{"compound": "zinc-blende AlP", "space_group": "F-43m", "system": "1.5 GPa", "method": "HSE06", "calculated electronic band gap [eV]": 2.28, "experimental value": "AlP (zincblende, F-43m) at ambient pressure: band gap = 2.49 eV (0 K, indirect)"}
{"compound": "hexagonal TiB2", "method": "PBE+SOC", "calculated electronic band gap [eV]": 0.00, "experimental value": "band gap = 0 eV (a metal, no gap)"}
{"compound": "CdTe", "system": "under biaxial strain of +3% in the (001) plane", "method": "B3LYP", "calculated electronic band gap [eV]": 1.62, "experimental value": "unstrained CdTe (F-43m): band gap = 1.44 eV (298 K)"}
{"compound": "zircon-type LuVO4", "method": "PBE0", "calculated electronic band gap [eV]": 5.15, "experimental value": "band gap = 3.8 eV (single crystal)"}
{"compound": "GaP", "system": "under biaxial strain of -2.4% in the (001) plane", "method": "PBE0@PBE", "calculated electronic band gap [eV]": 2.63, "experimental value": "GaP (F-43m): band gap = 2.25 eV (p-type)"}
{"compound": "HfPtSi", "space_group": "F-43m", "method": "GW (G₀W₀@PBEsol)", "calculated electronic band gap [eV]": 1.69}
{"compound": "alpha-Mg", "system": "under biaxial strain of +0.5% in the (0001) plane", "method": "PBEsol", "calculated electronic band gap [eV]": 0.00, "experimental value": "unstrained Mg (hex, P63/mmc): band gap = 0 eV (a metal, no gap)"}
{"compound": "CsO3Cl", "space_group": "R3m", "system": "at the lattice parameters of RbO3Cl", "method": "MS2", "calculated electronic band gap [eV]": 5.55}
{"compound": "rock-salt RbH", "space_group": "Fm-3m", "method": "GW (G₀W₀@PBE)", "calculated electronic band gap [eV]": 5.26, "experimental value": "band gap = 4.91 eV (powder, optical transmission)"}
{"compound": "rock-salt MgS", "space_group": "Fm-3m", "system": "ε = +3% along [110], all other strain components zero", "method": "HSE06@PBE", "calculated electronic band gap [eV]": 3.59}
{"compound": "K2PtBr4", "space_group": "P4/mmm", "system": "under biaxial strain of +2% in the (001) plane", "method": "HSE06@PBE", "calculated electronic band gap [eV]": 2.75}
{"compound": "scheelite-type SrMoO4", "space_group": "I41/a", "method": "HSE06@PBE", "calculated electronic band gap [eV]": 5.57}
{"compound": "NaCl", "system": "4 GPa", "method": "r2SCAN", "calculated electronic band gap [eV]": 6.54, "experimental value": "NaCl (NaCl type, Fm-3m) at ambient pressure: band gap = 8.5 eV"}
{"compound": "Na4H3Cl", "space_group": "Pm-3m", "method": "HSE06@PBE", "calculated electronic band gap [eV]": 4.39}
{"compound": "B1 ZnO", "method": "GW (G₀W₀@PBEsol)", "calculated electronic band gap [eV]": 2.34, "experimental value": "ZnO (phase not stated): band gap = 3.2 eV (probably optical gap)"}
{"compound": "RbI", "space_group": "Fm-3m", "system": "on the lattice of KI", "method": "PBE", "calculated electronic band gap [eV]": 4.22, "experimental value": "unstrained RbI (Fm-3m): band gap = 5.8 eV"}
{"compound": "tetragonal GeO2", "system": "TiO2 (rutile) type input geometry", "method": "PBEsol", "calculated electronic band gap [eV]": 1.58, "experimental value": "band gap = 4.6 eV (rutile)"}
{"compound": "hexagonal K3Sb", "method": "PBEsol", "calculated electronic band gap [eV]": 0.42, "experimental value": "band gap = 1.1 eV (hexagonal, Na3As type, n-type)"}
{"compound": "zinc-blende BeSe", "space_group": "F-43m", "system": "-2.25% biaxial strain in the (001) plane, other dimensions held", "method": "HSE06@PBE", "calculated electronic band gap [eV]": 3.23, "experimental value": "unstrained BeSe (adamantine, F-43m): band gap = 4.3 eV (300 K)"}
{"compound": "HfSiC2", "space_group": "P3m1", "system": "6 GPa", "method": "HSE06@PBE", "calculated electronic band gap [eV]": 1.91}
{"compound": "GaAl2NP2", "space_group": "P3m1", "system": "-2.25% biaxial strain in the (0001) plane, other dimensions held", "method": "WC", "remark": "doubtful: the gap is so narrow that the bands may be crossed or inverted", "calculated electronic band gap [eV]": 0.02}
{"compound": "ZrSiC2", "space_group": "R3m", "system": "5 GPa", "method": "PBE0@PBE", "calculated electronic band gap [eV]": 2.41}
{"compound": "SiC", "space_group": "P3m1", "method": "PBE0@PBE", "calculated electronic band gap [eV]": 3.29, "experimental value": "SiC (6H, P63mc): band gap = 3.03 eV (0 K, indirect)"}
{"compound": "ordered Mg0.5Zn0.5O", "space_group": "P4/mmm", "system": "under biaxial strain of -1.2% in the (001) plane", "method": "AM05", "calculated electronic band gap [eV]": 1.79, "experimental value": "Mg0.5Zn0.5O (alloy): band gap = 4.5 eV (film, metastable solid solution)"}
{"compound": "ordered Al0.5Sc0.25In0.25N", "space_group": "P4mm", "method": "GW (G₀W₀@PBE)", "calculated electronic band gap [eV]": 1.91}
{"compound": "PtSnO2", "space_group": "R-3m", "method": "WC", "calculated electronic band gap [eV]": 0.00}
{"compound": "K4IF3", "space_group": "Pm-3m", "method": "PBE0@PBE", "calculated electronic band gap [eV]": 6.61}
{"compound": "zinc-blende InSb", "space_group": "F-43m", "method": "r²SCANh", "calculated electronic band gap [eV]": 0.58, "experimental value": "band gap = 0.17 eV (sphalerite, 300 K, direct)"}
{"compound": "wurtzite ZnTe", "method": "LDA", "calculated electronic band gap [eV]": 1.41, "experimental value": "ZnTe (P63mc): band gap = 2.3 eV (nanostructure, micro-photoluminescence of single nanowires at room temperature)"}
{"compound": "B2 LuAu", "space_group": "Pm-3m", "method": "PBE", "calculated electronic band gap [eV]": 0.00, "experimental value": "band gap = 0 eV (CsCl type, a metal, no gap)"}
{"compound": "zinc-blende AlAs", "space_group": "F-43m", "system": "+0.75% uniaxial strain along [111]", "method": "HSE06", "calculated electronic band gap [eV]": 2.11, "experimental value": "unstrained AlAs (F-43m): band gap = 2.16 eV"}
{"compound": "SrAuSb", "space_group": "P6_3/mmc", "system": "at the lattice parameters of BaAuSb", "method": "rSCAN", "calculated electronic band gap [eV]": 0.00}